Computed values

[r2SCAN meta-GGA] AlB2-type HfB2: average volume per atom = 9.9 Å^3/atom [experimental value: volume = 9.90 Å³/atom (diffraction)]
[r2SCAN+U+rVV10] MgV3I8 (magnesium vanadium iodide) (C2/m): average volume per atom = 33.1 Å^3/atom
[r2SCAN+rVV10] RbYBe2Cl8 (rubidium yttrium beryllium chloride) (R-3): average volume per atom = 24.2 Å^3/atom
[r2SCAN+rVV10] C6H16N2O6P2Pb (C2/c): average volume per atom = 9.1 Å^3/atom [experimental value: volume = 9.24 Å³/atom (100 K, diffraction)]
[r2SCAN+U+rVV10] LiTl3Mn2Br9 (lithium thallium manganese bromide) (P-3m1): average volume per atom = 28.2 Å^3/atom
[r2SCAN meta-GGA] Tl2Mn2CrS6 (thallium manganese chromium sulfide) (C2/m): average volume per atom = 21.8 Å^3/atom
[r2SCAN meta-GGA] CaTbCuSe2S (Cmcm): average volume per atom = 22.2 Å^3/atom
[r2SCAN meta-GGA] Hf-V-Al compound Hf3V8Al (R3m): average volume per atom = 16.2 Å^3/atom